Calculated properties

Formula & Symmetry & System & Functional & Cell volume per atom [Å³ per atom] & measured \\
\hline
CsRb3P2Br10 & Pmm2 & - & HSE06 & 38 & - \\
La6SbBi5 & C2/m & +0.75% uniaxial strain along [100] & PBEsol & 35 & - \\
monoclinic C$_6$H$_9$InF$_3$NO & P2$_1$/c & - & HSE06+D3(BJ) & 10 & - \\
orthorhombic TaAu$_2$ & Immm & - & PET-OMat-S (machine-learned potential) & 17 & - \\
monoclinic Y$_4$Co$_2$Sn$_5$ & C2/m & -1% (010) biaxial strain & PBEsol & 22 & - \\
hexagonal U$_2$Zr & P6/mmm & - & PET-OMat-S (machine-learned potential) & 21 & - \\
ScTiN & P-6m2 & at 10 GPa & PET-OMat-S (machine-learned potential) & 13 & - \\
tetragonal MoRh$_6$Ga & P4/mmm & under uniaxial strain of -1.2% in the [100] direction & r²SCAN & 14 & - \\
L10 FeNi & P4/mmm & at 8 GPa & SevenNet-0 (machine-learned potential) & 11 & FeNi (P4/mmm) at ambient pressure: volume = 11.49 Å³/atom (diffraction) \\
cubic BaFeO3 & Pm-3m & +2.4% uniaxial strain along [111] & r²SCAN & 12 & unstrained BaFeO3 (R3m): volume = 13.08 Å³/atom (293 K, diffraction) \\
orthorhombic Mg$_4$Sn$_3$S$_7$ & Imm2 & under 1.5 GPa & r2SCAN+D3(BJ)-ATM & 20 & - \\
cubic Ca$_2$CdSn & Fm$\bar{3}$m & - & PET-MAD-S 1.6 (machine-learned potential) & 28 & - \\